First-principles data

| formula | symmetry | system | experiment | functional | volume per atom [A^3/atom] |
|---|---|---|---|---|---|
| NbSbBr | P-6m2 | - | - | rev-vdW-DF2 | 24 |
| Zn5Mg3O8 | Pm | - | - | PET-MAD-S 1.6 (machine-learned potential) | 12 |
| FeSiAs | F-43m | - | - | PBEsol | 14 |
| FeRuBi2O6 | P4/mmm | - | - | SevenNet-0 (machine-learned potential) | 12 |
| cubic perovskite yttrium orthoaluminate | - | external pressure of 10 GPa | YAlO3 (P63/mmc) at ambient pressure: volume = 12.34 Å³/atom (diffraction) | r2SCAN | 10 |
| NaLiNb2O6 | R3 | +2% biaxial strain in the (0001) plane | - | CHGNet 0.3.0 (machine-learned potential) | 12 |
| Ge2Si | I-4m2 | ε_biax = +2% in the (110) plane | - | rev-vdW-DF2 | 23 |
| Pt2PdRuSi4 | Pm | - | - | revPBE | 15 |
| CoFe7 | Pmmm | - | - | EAM (force field) | 12 |
| GaCd2CuS4 | I-42m | ε_biax = -3.6% in the (100) plane | - | PBE | 22 |
| Mo4S4SeTe3 | Pm | ε_biax = +1% in the (001) plane | - | PBE+D3(BJ) | 21 |
| Cd2SeTe | P3m1 | - | - | SevenNet-l3i5 (machine-learned potential) | 33 |
| ScB2P3 | Cmcm | - | - | LDA | 13 |
| In3AlN4 | Pm | +3% biaxial strain in the (001) plane | - | PBEsol | 15 |
| ZrRu2CaO6 | R32 | external pressure of 10 GPa | - | MACE-MPA-0 (machine-learned potential) | 11 |
| CdMgSSe | R3m | - | - | PBEsol | 20 |
| Al2Sc3N5 | C2/m | - | - | r2SCAN | 10 |
| Ti2HfBaO7 | Imma | external pressure of 8 GPa | - | PBEsol | 12 |
| B2AsSb | Pmm2 | - | - | PBEsol | 16 |
| BN (boron nitride) | Fmm2 | ε_biax = -2.4% in the (010) plane | unstrained BN (F-43m): volume = 5.91 Å³/atom (diffraction) | r2SCAN+rVV10 | 8 |
| SiGe2Sb4 | P21/m | - | - | PET-MAD-S 1.6 (machine-learned potential) | 33 |
| wurtzite ZnO | P63mc | -1% uniaxial strain along [0001] | unstrained ZnO (P63mc): volume = 11.90 Å³/atom (293 K, diffraction) | PET-OMAD-S (machine-learned potential) | 12 |
| Ge3Si3N8 | P-6 | ε_biax = +1% in the (0001) plane | - | PBE+D3 | 12 |
| Ga3InO6 | R3 | - | - | PET-OMAD-S+D3(BJ) (machine-learned potential) | 10 |